First-principles data

| formula | space group | method | volume [Å³/atom] | measured |
|---|---|---|---|---|
| barium diiodide | P-3m1 | optB86b-vdW | 50.5 | BaI2 (Pnma): volume 42.18 Å³/atom (diffraction) |
| Ba12MoSn4P11 | P1 | r2SCANh | 32.0 | - |
| Y7TiGeW7O32 | P1 | r2SCAN+U | 12.5 | - |
| Ag4Sn7Se16 | R-3m | r2SCAN+rVV10 | 25.6 | - |
| MnN4 | I41/amd | DFT-r2SCAN | 14.3 | - |
| TiNiPd2 | Cmcm | DFT-r2SCAN | 13.7 | - |
| cobalt sesquioxide | R-3c | DFT-r2SCAN | 8.4 | - |
| Ag5Nb8O24 | P1 | DFT-r2SCAN | 12.7 | - |
| Ca3In4Ga2As6 | C2/m | DFT-r2SCAN | 25.6 | - |
| AlB12C6N10 | Amm2 | DFT-r2SCAN | 10.0 | - |
| CuMn2CrO6 | C2/m | r2SCAN+U | 12.3 | - |
| Pb31PtSe32 | P4/mmm | HSEsol | 28.1 | - |
| Zn16PbGe8Si7As32 | P-4 | r2SCANh | 22.2 | - |
| Pb16PtZr16O47 | P1 | DFT-HSE06 | 14.9 | - |
| Y2PdGa | Imma | DFT-r2SCAN | 23.2 | - |
| CsScTe4 | P4/nbm | r2SCAN+rVV10 | 34.8 | - |
| Hf16C15 | R-3m | DFT-r2SCAN | 12.9 | - |
| CaNi4Zn9 | I4/mcm | DFT-r2SCAN | 14.2 | - |
| Sr2BiNiO6 | P21/c | DFT-r2SCAN | 12.8 | - |
| Cd4Te2SeS | I-4 | HSE06+D3 | 29.5 | - |
| Cd2SeS | R-3m | r2SCAN+rVV10 | 21.3 | - |
| Y2Mo3N6 | P63/mcm | DFT-r2SCAN | 11.8 | - |
| Ag15ZnGeP15N32 | I-4 | r2SCANh | 11.0 | - |
| Ba5In3HfTa3O18 | P2/m | DFT-r2SCAN | 14.2 | - |